Simulation summary

We ran r²SCAN on Mg2RhCu3 (space group R-3m) and found that its intraband plasma frequency is 5.34 eV, its RMS Fermi velocity is 6.28 ×10⁵ m/s, its product of resistivity and mean free path is 11.1 ×10⁻¹⁶ Ω m², its lowest plasma frequency ωp is 4.97 eV, its largest principal value of ωp is 5.52 eV and its best-axis ρλ is 10.5 ×10⁻¹⁶ Ω m².
When Tl2PbCl2F2 (space group I4/mmm) is calculated with r2SCAN+rVV10 shifted to the HSE06 gap, the energy at which direct absorption first reaches 1 per micrometre is 3.67 eV, the calculated offset of the absorption onset above the band gap is 0.21 eV, the energy at which direct absorption first reaches 10 per micrometre is 4.20 eV, the direct optical absorption coefficient α at λ = 589 nm is 0.00 per μm and the ideal solar cell efficiency for a 0.5 μm thick absorber with direct absorption only is 0.6 %.
When MgPd2 (space group I4/mmm) is calculated with r²SCAN, the σ_abs/V for a small spherical nanoparticle in water at λ = 400–700 nm is 24 μm²/μm³ and the σ_abs/V for a small spherical nanoparticle in water at λ = 700–1350 nm is 6.8 μm²/μm³.
We ran r²SCAN on Zr2Au2Zn15 (space group R-3m) and found that its σ_abs/V for a small spherical nanoparticle in water at λ = 400–700 nm is 11 μm²/μm³ and its σ_abs/V for a small spherical nanoparticle in water at λ = 700–1350 nm is 5.2 μm²/μm³.
We ran r2SCAN+rVV10 on BiAl2Te4 (space group P4/nnc) and found that its electron density-of-states effective mass is 3.7 m₀, its effective density of states in the conduction band at 300 K is 1.8e+20 per cm³, its energy separation to the next conduction band is 0.00 eV, its hole effective mass is 0.57 m₀, its m*_DOS,h is 1.2 m₀ and its effective density of states for holes at T = 300 K is 3.4e+19 per cm³.
When CaY2Ag3 (space group P4/mmm) is calculated with r²SCAN, the shear modulus is 25.7 GPa, the Young's modulus is 67.1 GPa, the Poisson's ratio is 0.31, the density is 6.18 g/cc, the bulk modulus is 57.9 GPa and the universal anisotropy index A^U is 0.10.
We ran r²SCAN on Ti6CoSn2 (space group P-62m) and found that its largest spin magnetic moment in an atom-centered sphere is 0.85 μB.
When lanthanum aluminium oxide (LaAlO3) (space group Cmcm) is calculated with r2SCAN shifted to the HSE06 gap, the refractive index at 589 nm for light polarized along a is 1.81, the refractive index along the b axis at 589 nm is 1.81 and the refractive index for 589 nm light polarised parallel to the c-axis is 1.80. In experiments on LaAlO3 (R-3c), the refractive index is 2 (at 1240 nm, spectroscopic ellipsometry) and the refractive index is 2 (single crystal, at 611 nm).
When Ta3MoZn8 (space group P3m1) is calculated with r²SCAN, the ħω_p (intraband, unscreened) is 3.12 eV, the minimum unscreened ħω_p over polarizations is 2.74 eV, the lowest plasmon excitation energy is 17.55 eV, the localized surface plasmon resonance quality factor −ε1/ε2 at 633 nm is 0.02, the solar absorptivity of the opaque material is 43 % and the daylight transmission at 10 nm thickness is 22 %.
When Sr2InGa2 (space group C2/m) is calculated with r²SCAN, the partial DOS of Sr 4d states at EF per eV and Sr atom is 0.39, the partial DOS of In 5s states at EF per eV and In atom is 0.014, the partial DOS of In 5p states at EF per eV and In atom is 0.23, the partial DOS of Ga 4s states at EF per eV and Ga atom is 0.019 and the partial DOS of Ga 4p states at EF per eV and Ga atom is 0.55.
We ran r²SCAN on Zr2Cu4GaAl (space group P-3m1) and found that its absorptive part ε2 of the interband dielectric function averaged from 800 to 2500 nm is 18.
We ran r²SCAN on Fe2Pt (space group P63/mmc) and found that its distance between nearest iron atoms is 2.38 Å and its minimum iron–platinum bond distance d_min is 2.78 Å.
When SrInPuO6 (space group P-31c) is calculated with r²SCAN, the minimum plutonium–oxygen bond distance d_min is 2.01 Å, the minimum indium–oxygen bond distance d_min is 2.18 Å and the minimum strontium–oxygen bond distance d_min is 2.53 Å.
When Sc6CoRu (space group I4/mmm) is calculated with r²SCAN, the saturation magnetisation μ_0M_s is 0.23 T and the spin polarization P at the Fermi energy is 63 %.
When K2TeS3 (space group P21/c) is calculated with r2SCAN+rVV10, the bulk modulus divided by modulus of rigidity is 1.72, the longitudinal sound velocity is 3.15 km s⁻¹, the transverse wave speed cT is 1.81 km s⁻¹, the Debye velocity is 2.01 km s⁻¹, the Debye temperature is 190 K and the minimal lattice thermal conductivity (k_min) is 0.38 W m⁻¹ K⁻¹.
We ran HSE on C14H11N2O11Tb (space group P-1) (remark: 4f levels left out) and found that its calculated band gap Eg is 3.85 eV.
When Mn2Fe(PO4)3 (space group C2/c) is calculated with HSE, the calculated band gap Eg is 2.09 eV.
We ran r²SCAN on PtCuZn2 (space group Pmmn) and found that its absorptive part of the interband relative permittivity at 0.5 eV is 59, its absorptive part of the interband relative permittivity at 0.75 eV is 50, its absorptive part of the interband relative permittivity at 1 eV is 31, its absorptive part of the interband relative permittivity at 1.25 eV is 25, its absorptive part of the interband relative permittivity at 1.5 eV is 14 and its absorptive part of the interband relative permittivity at 2 eV is 7.9.
When Pd15Zn4Sb (space group P4/mmm) is calculated with r²SCAN, the σ_abs/V for a small spherical nanoparticle in water at λ = 400–700 nm is 16 μm²/μm³ and the σ_abs/V for a small spherical nanoparticle in water at λ = 700–1350 nm is 4.7 μm²/μm³.
When PrPtSn (space group Pnma) is calculated with r²SCAN, the 5d-projected electron count per Pr site in the occupied bands is 2.2, the mean energy of the filled praseodymium 5d states measured from the Fermi level is -2.43 eV, the 5d-projected electron count per Pt site in the occupied bands is 9.0, the mean energy of the filled platinum 5d states measured from the Fermi level is -3.33 eV, the 5s-projected electron count per Sn site in the occupied bands is 1.4 and the mean energy of the filled tin 5s states measured from the Fermi level is -7.74 eV.
When WNi9Sn2 (space group P4/mmm) is calculated with r²SCAN, the spectral reflectance R(λ) at 450 nm is 59 %, the spectral reflectance R(λ) at 550 nm is 57 %, the spectral reflectance R(λ) at 633 nm is 63 % and the spectral reflectance R(λ) at 650 nm is 64 %.
When Sr2ZnIn3 (space group Cm) is calculated with r²SCAN (remark: metallic, and in good metals electrons carry most of the heat), the Wiedemann–Franz estimate of κe at T = 300 K is 22 W m⁻¹ K⁻¹, the bulk modulus divided by modulus of rigidity is 1.42, the longitudinal sound velocity is 3.71 km s⁻¹, the transverse wave speed cT is 2.24 km s⁻¹, the Debye velocity is 2.47 km s⁻¹, the Debye temperature is 242 K and the minimal lattice thermal conductivity (k_min) is 0.49 W m⁻¹ K⁻¹.
When Ni3V(PO4)4 (space group Pm) is calculated with r2SCAN+U, the 3d-projected electron count per Ni site in the occupied bands is 8.1, the mean energy of the filled nickel 3d states measured from the Fermi level is -3.00 eV, the 3d-projected electron count per V site in the occupied bands is 2.9, the mean energy of the filled vanadium 3d states measured from the Fermi level is -5.01 eV, the 3p-projected electron count per P site in the occupied bands is 1.0 and the mean energy of the filled phosphorus 3p states measured from the Fermi level is -5.83 eV.
We ran r2SCAN+U shifted to the HSE06 gap on trivanadium heptaoxide (V3O7) (space group C2/c) and found that its RI (long-wavelength limit) is 2.26, its high-frequency dielectric constant is 5.12, its 589 nm refractive index is 2.37, its Δn(λ → ∞) is 0.084, its birefringence at 589 nm is 0.094 and its energy at which direct absorption first reaches 1 per micrometre is 2.80 eV.